r2SCAN+rVV10 run on C₁₇H₁₈O₂ in P2₁ finished: dE_g/dP = -47.8 meV/GPa, computed band-gap deformation potential dE_g/d ln V = 0.58 eV, computed slope of the minimum direct gap vs. ln(V/V0) = 0.51 eV, K = 12.1 GPa
DFT-r2SCAN run on slaked lime-II finished: shear elastic modulus = 35.7 GPa, Young's modulus of elasticity = 88.5 GPa, transverse contraction ratio = 0.24, mass density = 2.59 g/cm³, K = 53.8 GPa, AU = 0.90 [experimental value: Ca(OH)2 (P-3m1): shear modulus 21.2 GPa (single crystal, Brillouin scattering), Young's modulus 52.2 GPa (single crystal, Brillouin scattering), Poisson's ratio 0.23 (single crystal, Brillouin scattering), bulk modulus 32.2 GPa (single crystal, Brillouin scattering); Ca(OH)2 (portlandite, P-3m1): density 2.23 g/cm³]
r2SCAN+U+rVV10 run on TlV₂Br₆ in C2/m finished: magnetic moment = 0.6 Bohr magnetons per atom
DFT-r2SCAN run on SrAgGe2O6 in C2/c finished: largest local spin moment inside an integration sphere = 0.41 μB
DFT-r2SCAN run on Zr₂TaRh₃ in Immm finished: EFG Vzz (Zr) = 2.86 ×10²¹ V/m², EFG asymmetry parameter η at the Zr site = 0.04, magnitude of CQ(Zr) = 12.2 MHz, highest pure quadrupole resonance frequency of zirconium = 3.66 MHz, EFG Vzz (Ta) = 11.2 ×10²¹ V/m², EFG asymmetry parameter η at the Ta site = 0.19
DFT-r2SCAN run on Pd14GaAl in P4/mmm finished: DOS at EF = 0.98 per eV per atom
DFT-r2SCAN run on CuMgP₂O₇ in P-1 finished: shear elastic modulus = 63.3 GPa, Young's modulus of elasticity = 162 GPa, transverse contraction ratio = 0.28, mass density = 3.69 g/cm³, K = 116 GPa, AU = 1.0
DFT-r2SCAN run on CoNi₂AuAl₄ in R-3m finished: (ρλ)_max (worst transport axis) = 46.6 ×10⁻¹⁶ Ω m²
DFT-r2SCAN run on ZrCrCo in Amm2 finished: shear elastic modulus = 47.8 GPa, Young's modulus of elasticity = 125 GPa, transverse contraction ratio = 0.31, mass density = 7.37 g/cm³, K = 106 GPa, AU = 0.23
DFT-r2SCAN run on Ti₆IrBi in Pm-3 finished: Ti-3d N(EF) per eV per Ti atom = 1.22, Ir-5d N(EF) per eV per Ir atom = 0.30, Bi-6s N(EF) per eV per Bi atom = 0.007, Bi-6p N(EF) per eV per Bi atom = 0.13
DFT-r2SCAN run on V₆ZnGa₂ in P-1 finished: elastic modulus c45 = 19.4 GPa, elastic modulus c46 = 26.2 GPa, elastic modulus c56 = 3.3 GPa
DFT-r2SCAN run on Mg₅PdAg₄ in P4/mmm finished: Bader volume averaged over Mg sites = 6.1 Å³, Bader volume averaged over Pd sites = 28.2 Å³, Bader volume averaged over Ag sites = 29.2 Å³